Simulation summary

Compound & Symmetry & System & Theory & Cell volume per atom [Å^3/atom] & lab value \\
\hline
Cu4 Ti3 & I4/mmm & biaxially strained by +2.4% in the (001) plane & PET-OMat-S (machine-learned potential) & 14.4 & unstrained Cu4 Ti3 (I4/mmm): volume = 13.86 Å³/atom (diffraction) \\
C5 Ta1 Ti4 & I4/m & 10 GPa & PET-OMAD-S (machine-learned potential) & 9.8 & - \\
Te1 Zr2 & P63/mmc & - & r2SCAN+SOC & 24.6 & - \\
Ta1 V8 & I4/mmm & - & r2SCAN & 13.9 & - \\